DFT results

compound; space group; theory; remark; result; lab value
C5H4N4O; C2/c; r²SCAN+rVV10; -; volume 9.6 Å³/atom; volume 9.99 Å³/atom (123 K, diffraction)
In₈Pd₃Ba₃; #71; r2SCAN meta-GGA; -; "absorption of a small sphere in water (400 to 700 nm) 17 μm²/μm³; absorption of a small sphere in water (700 to 1350 nm) 4.3 μm²/μm³"; -
Au₃LaF₁₂; #167; r2SCAN meta-GGA; -; "electron density of states mass 16 m_e; effective density of conduction states at 300 K 1.7e+21 per cm³; distance to the next conduction band 0.00 eV; hole mass 14 m_e; hole density of states mass 14 m_e; effective density of valence states at 300 K 1.3e+21 per cm³"; -
Mn₃LiSe₂S₄; #164; HSE06 hybrid DFT; -; theoretical band gap 0.00 eV; -
SnNi₂Te₂; #194; r²SCAN+rVV10; -; "electrons per atom (filled shells, Ni 3d) 8.9; band centre from the Fermi level (filled shells, Ni 3d) -2.08 eV; electrons per atom (filled shells, Sn 5s) 1.6; band centre from the Fermi level (filled shells, Sn 5s) -7.52 eV; electrons per atom (filled shells, Sn 5p) 2.7; band centre from the Fermi level (filled shells, Sn 5p) -3.60 eV"; -
MoCs₃F₆; #139; r²SCAN+U; -; formation energy -2.92 eV/atom; -
Fe₄MoHf; #216; r2SCAN meta-GGA; -; "permittivity at 633 nm (ε1) -2.1; permittivity at 633 nm (ε2) 30"; -
Na₂PSeS₂; #12; HSE06 hybrid DFT; -; theoretical band gap 3.54 eV; -
AgRh₃Sc₄; #123; r2SCAN meta-GGA; -; "elastic constant (C11) 211 GPa; elastic constant (C12) 85.3 GPa; elastic constant (C13) 89.5 GPa; elastic constant (C33) 178 GPa; elastic constant (C44) 51.9 GPa; elastic constant (C66) 43.4 GPa"; -
CsHBrCl; #46; r²SCAN+rVV10; -; "shear modulus 4.6 GPa; Young's modulus 12.5 GPa; Poisson ratio 0.35; density 3.30 g/cm³; hydrostatic bulk modulus 13.3 GPa; universal anisotropy index 0.72"; -
RhRuFeSi; #216; r2SCAN meta-GGA; -; magnetic moment 1.15 μB/atom; -
CH₄O₂N₂; #19; r²SCAN+rVV10; -; "field gradient Vzz (C) 2.99 ×10²¹ V/m²; field gradient's asymmetry (C) 0.29"; -
SnGa₃In₃; #176; r2SCAN meta-GGA; -; states at the Fermi level 0.44 per eV per atom; -
Hf5Ni2Pt; Ibam; r2SCAN meta-GGA; -; "colour CIELAB (L*) 78; colour CIELAB (a*) 3; colour CIELAB (b*) 6; colour CIELAB (C*) 6"; -
Al₃CoSc₃Ge₂; #189; r2SCAN meta-GGA; -; "field gradient Vzz (Ge) -6.35 ×10²¹ V/m²; field gradient's asymmetry (Ge) 0.00; quadrupole coupling size (Ge) 30.1 MHz; highest NQR line (Ge) 5.02 MHz"; -
CaNi4Sn2; I4/mcm; r2SCAN meta-GGA; -; "interband ε2 (0.5 eV) 69; interband ε2 (0.75 eV) 40; interband ε2 (1 eV) 30; interband ε2 (1.25 eV) 22; interband ε2 (1.5 eV) 16; interband ε2 (2 eV) 9.0"; -
V₃MgO₈; #14; r²SCAN+U; -; magnetisation 0.078 T; -
Au₂CaSi; #63; r2SCAN meta-GGA; metallic, and in good metals electrons carry most of the heat; "bulk over shear modulus 3.57; longitudinal sound speed 3.63 km/s; transverse sound speed 1.64 km/s; mean sound speed 1.85 km/s; Debye temperature 200 K; minimum lattice thermal conductivity 0.51 W/(m K)"; -
Ga₃Ir₄Ca₂Ge; #115; r2SCAN meta-GGA; -; "states at the Fermi level per eV per atom of its element (Ca 3d) 0.21; states at the Fermi level per eV per atom of its element (Ir 5d) 0.39; states at the Fermi level per eV per atom of its element (Ga 4s) 0.058; states at the Fermi level per eV per atom of its element (Ga 4p) 0.32; states at the Fermi level per eV per atom of its element (Ge 4s) 0.044; states at the Fermi level per eV per atom of its element (Ge 4p) 0.37"; -
H2TeCl6; C2/c; r²SCAN+rVV10; -; band centre from the valence band top (filled shells, Cl 3p) -2.04 eV; -
Mg₂CaGe; #129; r2SCAN meta-GGA; -; "quadrupole coupling size (Ge) 31.9 MHz; highest NQR line (Ge) 5.32 MHz"; -
SnGa₂In₂; #12; r2SCAN meta-GGA; -; "permittivity at 633 nm (ε1) -43; permittivity at 633 nm (ε2) 25"; -
Ag₃GdBr₆; #5; r²SCAN+rVV10; -; "nearest neighbours (Ag–Br) 2.81 Å; nearest neighbours (Gd–Br) 2.83 Å"; -
ZnEuNa₂Sb₂; #26; r²SCAN+rVV10; -; formation energy -0.73 eV/atom; -
TiFeAs; P-62m; r2SCAN meta-GGA; -; "states at the Fermi level per eV per atom of its element (Ti 3d) 0.77; states at the Fermi level per eV per atom of its element (Fe 3d) 0.50; states at the Fermi level per eV per atom of its element (As 4s) 0.005; states at the Fermi level per eV per atom of its element (As 4p) 0.072"; -
MoMnSe₄; #187; r²SCAN+rVV10; -; "nearest neighbours (Mn–Se) 2.46 Å; nearest neighbours (Mo–Se) 2.54 Å"; -
KLuBeTe3; Cmcm; r²SCAN+rVV10; -; "electrons per atom (filled shells, K 3p) 6.0; band centre from the valence band top (filled shells, K 3p) -14.16 eV; electrons per atom (filled shells, Lu 5d) 1.9; electrons per atom (filled shells, Lu 4f) 14; band centre from the valence band top (filled shells, Lu 4f) -5.05 eV; electrons per atom (filled shells, Te 5s) 1.7"; -
PbNaKS₂; #12; r²SCAN+rVV10; -; "hole mass (at 14° from a) 1.7 m_e; hole mass (along b) 2.3 m_e; hole mass (at 14° from the normal to the ab plane) 8.1 m_e"; -
Bi₂CrHf₆; #189; r2SCAN meta-GGA; -; "mean Bader basin volume (Hf) 18.9 Å³; mean Bader basin volume (Cr) 20.9 Å³; mean Bader basin volume (Bi) 31.8 Å³"; -
LaGeSe3; P21/c; r²SCAN+rVV10; -; "mean Bader charge (La) 1.89 e; mean Bader charge (Ge) 0.74 e; mean Bader charge (Se) -0.88 e"; -
Co₃LuB₂; #191; r2SCAN meta-GGA; -; "plasma frequency 3.49 eV; rms Fermi velocity 3.72 ×10⁵ m/s; resistivity times mean free path 16.6 ×10⁻¹⁶ Ω m²; lowest plasma frequency 2.70 eV; highest plasma frequency 4.69 eV; resistivity times mean free path along best axis 9.89 ×10⁻¹⁶ Ω m²"; -
GdCeO₂Te; #107; r2SCAN meta-GGA; -; distance to the next valence band of its spin 1.17 eV; -